First-principles data

According to GGA-PBEsol, MgCdSn2F12 in I4/mmm has a volume of 17.8 Å³/atom.

According to GGA-PBEsol, TeO₂ in Ima2, no. 46 has a volume of 16.4 Å³/atom. In experiments on TeO2 (P41212), the volume is 14.66 Å³/atom (diffraction).